Simulation summary

Calculations on PbSi3Ge8 (P1, No. 1) with hybrid DFT (HSE06) yield a theoretical band-gap energy of 0.66 eV.
Calculations on monoclinic Cu2SiS3 with GW (G0W0@r2SCAN) yield a theoretical band-gap energy of 1.92 eV. Experiment gives Cu2SiS3 (Cc) a band gap of 2.56 eV (powder).
With PBEsol+SOC, we obtain for Sr2Fe2OSe2F2 (I4/mmm) (at 12 GPa) a theoretical band-gap energy of 0.00 eV.
With r2SCAN+D3(BJ), we obtain for CsLi2SbBr6 (R-3) a theoretical band-gap energy of 3.26 eV.
Calculations on InGa2P2Sb (Imm2, No. 44) (ε = -2.25% along [010], all other strain components zero) with hybrid DFT (HSE06) yield a theoretical band-gap energy of 0.99 eV.
With hybrid DFT (HSE06), we obtain for Mo3Ag (Immm, No. 71) a theoretical band-gap energy of 0.00 eV.
With hybrid DFT (HSE06), we obtain for Cs2CaThSe4 (P2/m, No. 10) a theoretical band-gap energy of 2.64 eV.
With DFT (r2SCAN), we obtain for Ag4Zn2Si2Se7S (P1, No. 1) a theoretical band-gap energy of 1.55 eV.
Calculations on BaTeSeS (Pmm2, No. 25) with HSE12s yield a theoretical band-gap energy of 0.00 eV.
Calculations on Ti2CoRuPt2Al2 (C222, No. 21) with rSCAN yield a theoretical band-gap energy of 0.00 eV.
Calculations on HfTiPt2W2 (Imm2, No. 44) with hybrid DFT (HSE06) yield a theoretical band-gap energy of 0.00 eV.
With HISS, we obtain for ilmenite-type ZnSnO3 (R-3) a theoretical band-gap energy of 4.70 eV. When it is measured, the optical gap is 3.7 eV (at an unstated temperature, by optical absorption).